DFT results

## GeSi11 in C2
LDA results
remark: without LO-TO splitting
highest optical phonon frequency at Γ: 507 cm^-1

## zinc-blende BP in F-43m
GFN1-xTB (tight binding) results
remark: without LO-TO splitting
highest optical phonon frequency at Γ: 783 cm^-1
measured: highest zone-centre phonon = 794 cm⁻¹ (zinc blende, 300 K, Raman scattering)

## titanium nitride TiN, -0.75% (001) biaxial strain
PBEsol results
remark: without LO-TO splitting
highest optical phonon frequency at Γ: 559 cm^-1

## ZnGeNAs in P3m1
PBE results
remark: without LO-TO splitting
highest optical phonon frequency at Γ: 471 cm^-1

## 2H-InAs, biaxially strained by +1% in the (11-20) plane, cell otherwise fixed
PET-OMat-S (machine-learned potential) results
remark: without LO-TO splitting
highest optical phonon frequency at Γ: 194 cm^-1
measured: InAs (P63mc): highest zone-centre phonon = 217.2 cm⁻¹ (nanostructure, 78 K, Raman scattering)

## Mg3Cd3S5Se in P3m1
SevenNet-l3i5 (machine-learned potential) results
remark: without LO-TO splitting
highest optical phonon frequency at Γ: 350 cm^-1

## θ-Al2O3 in C2/m, +1% [010] uniaxial strain
PET-OMAD-S (machine-learned potential) results
remark: without LO-TO splitting
highest optical phonon frequency at Γ: 807 cm^-1
measured: unstrained Al2O3 (corundum, R-3c): highest zone-centre phonon = 751 cm⁻¹ (ceramic, Raman backscattering)

## ordered GaTe0.5Se0.5 in P-6m2
LDA results
remark: without LO-TO splitting
highest optical phonon frequency at Γ: 300 cm^-1

## rutile TiO2
PBEsol results
remark: without LO-TO splitting
highest optical phonon frequency at Γ: 794 cm^-1
measured: highest zone-centre phonon = 826 cm⁻¹ (rutile, Raman)

## cobalt nickel germanide CoNi2Ge6 in I4/mmm
SevenNet-0 (machine-learned potential) results
remark: without LO-TO splitting
highest optical phonon frequency at Γ: 215 cm^-1

## LuGaO3 in P63/mmc, -2.4% uniaxial strain along [1-100]
MACE-MPA-0+D3(BJ) (machine-learned potential) results
remark: without LO-TO splitting
highest optical phonon frequency at Γ: 678 cm^-1

## ordered Cd0.5Zn0.5O in P-4m2, -1.5% [100] uniaxial strain
PET-MAD-S 1.6 (machine-learned potential) results
remark: without LO-TO splitting
highest optical phonon frequency at Γ: 511 cm^-1

## indium aluminum nitride In5Al2N7 in C2
PET-OMat-S (machine-learned potential) results
remark: without LO-TO splitting
highest optical phonon frequency at Γ: 652 cm^-1

## strontium barium hafnium oxide SrBaHf2O6 in Fm-3m
SevenNet-l3i5 (machine-learned potential) results
remark: without LO-TO splitting
highest optical phonon frequency at Γ: 812 cm^-1

## NiAs-type CrSb, at 5 GPa
PBEsol results
remark: without LO-TO splitting
highest optical phonon frequency at Γ: 295 cm^-1

## B2 MgPd, +1% [001] uniaxial strain
AM05 results
remark: without LO-TO splitting
highest optical phonon frequency at Γ: 254 cm^-1

## In2AlN3 in I-4m2, on the lattice of Ga2AlN3
PBEsol results
remark: without LO-TO splitting
highest optical phonon frequency at Γ: 885 cm^-1

## scandium lutetium nitride Sc3LuN in Pm-3m
PBE results
remark: without LO-TO splitting
highest optical phonon frequency at Γ: 301 cm^-1

## GaAl2 intermetallic in I4/mmm, at 5 GPa
PET-OMAD-S (machine-learned potential) results
remark: without LO-TO splitting
highest optical phonon frequency at Γ: 315 cm^-1

## IrIn intermetallic in Pm-3m, biaxially strained by +3% in the (001) plane, cell otherwise fixed
PET-OMat-S (machine-learned potential) results
remark: without LO-TO splitting
highest optical phonon frequency at Γ: 129 cm^-1

## AuCuSn2 intermetallic in P-3m1, -1.2% [0001] uniaxial strain
PET-OMAD-S (machine-learned potential) results
remark: without LO-TO splitting
highest optical phonon frequency at Γ: 222 cm^-1

## Bi3SbS3Te3 in R3m
SevenNet-0+D3(BJ) (machine-learned potential) results
remark: without LO-TO splitting
highest optical phonon frequency at Γ: 240 cm^-1

## gallium telluride GaTe, sheet, isotropic in-plane strain of +0.8%
PBE results
remark: without LO-TO splitting
highest optical phonon frequency at Γ: 273 cm^-1

## WRuIrCo intermetallic in Pmmm, +1.5% [100] uniaxial strain
MACE-MPA-0 (machine-learned potential) results
remark: without LO-TO splitting
highest optical phonon frequency at Γ: 199 cm^-1

## InBr in Cmcm, +1% uniaxial strain along [100]
LDA results
remark: without LO-TO splitting
highest optical phonon frequency at Γ: 111 cm^-1

## BaSrZr2O6 in Amm2, started as Amm2
PBE results
remark: without LO-TO splitting
highest optical phonon frequency at Γ: 725 cm^-1

## lithium manganese nitride Li2MnN2 in P-3m1, [1-100] axis strained by +1.5%, remaining dimensions unchanged
PBEsol results
remark: without LO-TO splitting
highest optical phonon frequency at Γ: 664 cm^-1

## PtS2 in P-3m1, +2% biaxial strain in the (0001) plane
GFN1-xTB (tight binding) results
remark: without LO-TO splitting
highest optical phonon frequency at Γ: 272 cm^-1
measured: PtS2 (P-3m1): highest zone-centre phonon = 343 cm⁻¹ (film, Raman)

## niobium oxide Nb2O5 in Pbam, +1% [010] uniaxial strain
PBEsol results
remark: without LO-TO splitting
highest optical phonon frequency at Γ: 980 cm^-1
measured: unstrained Nb2O5 (H, P2/m): highest zone-centre phonon = 995 cm⁻¹ (298 K)

## WNbCrN3 in Imm2
SevenNet-0 (machine-learned potential) results
remark: without LO-TO splitting
highest optical phonon frequency at Γ: 612 cm^-1

## FeCo2Ni intermetallic in P4/mmm
EAM (force field) results
remark: without LO-TO splitting
highest optical phonon frequency at Γ: 310 cm^-1

## Ba2SnTiSe6 in Pmm2
PET-MAD-S 1.6 (machine-learned potential) results
remark: without LO-TO splitting
highest optical phonon frequency at Γ: 318 cm^-1